crystal	space group	case	method	atomic volume [Å^3/atom]	experiment
Hf-V-Rh compound HfV₆Rh	P2₁/m	-	r²SCAN	14.6	-
AlSi₃N₅	Pm	without spin polarization	r²SCAN	10.5	-
lithium copper vanadium oxide Li₂CuVO₄	Imma	-	r2SCAN+U	9.1	-
CoBO₃	R3̄c	-	r²SCAN	7.8	-
indium phosphide In₃P₂	Pm	-	r2SCAN+rVV10	25.8	-
InGeSb	P3	-	r2SCAN+rVV10	30.5	-
manganese zinc gallium phosphide MnZn₂Ga₂P₄	I4̄2m	-	r2SCAN+rVV10	18.8	-
aluminum tin oxide AlSnO₂	I4/mmm	-	r2SCAN+rVV10	17.9	-
lanthanum gallium bromide LaGaBr₆	P2/c	without spin polarization	r2SCAN+rVV10	33.8	-
Zr-Ti-V-Mn compound ZrTiVMn₃	R3m	-	r²SCAN	15.7	-
CdO	Pm-3m	-	r²SCAN	12.1	CdO (Fm-3m): volume 12.95 Å³/atom (diffraction)
La-Pt-Au compound LaPtAu	P6̄2m	-	r²SCAN	22.6	-
lead zirconium oxide Pb₂ZrO₅	P2₁/m	-	r2SCAN+rVV10	14.2	-
Cu₄(SO₄)Se	I4̄	-	r2SCAN+rVV10	14.9	-
Ge₂N	P1̄	-	r²SCAN	17.2	-
ScGa5As	Pc	-	r²SCAN	19.8	-
cobalt monocarbide (CoC)	F4̄3m	-	r2SCAN+rVV10	9.4	-
indium tin oxide In₂SnO₅	P1̄	-	r2SCAN+rVV10	12.3	-
BeBH₄	C2/m	-	r²SCAN	9.8	-
Fe₃O₃(OH)₃·H₂O	P1	-	r2SCAN+U+rVV10	8.0	-
MgGe₂O₅	P1̄	without spin polarization	r2SCAN+U	10.5	-
Ca₃MgFe₄(CO₃)₁₀	P1	-	r2SCAN+U	10.9	-
LiLuHfTaO₅N	P2₁	-	r²SCAN	12.4	-
VCrGe2	C2/m	-	r²SCAN	15.8	-
cobalt germanide Co₇Ge	Cmce	-	r²SCAN	11.2	-
GeSi₂N₄	Fd3̄m	-	r²SCAN	8.8	-
MgSbTe	Cm	-	r2SCAN+rVV10	32.4	-
cerium tantalum carbide CeTaC₂	R3̄m	-	r²SCAN	13.6	-
tantalum carbide Ta₃C	P2₁/m	-	r²SCAN	15.1	-
platinum aluminum germanide PtAl₄Ge₅	P3̄m1	-	r²SCAN	20.6	-
tungsten boride WB₆	R3̄c	-	r²SCAN	7.9	-
silver gallium zirconium oxide AgGa₂ZrO₆	P2₁/m	-	r²SCAN	11.8	-